Computed values

## SrFe2As2 (I4/mmm)
RPBE results
spin moment of Fe: 2.22 μB
observed: ordered moment = 0.94 μB (for Fe)

## rock-salt CaTe
HSEsol results
theoretical band gap: 2.2 eV
observed: optical gap = 4.1 eV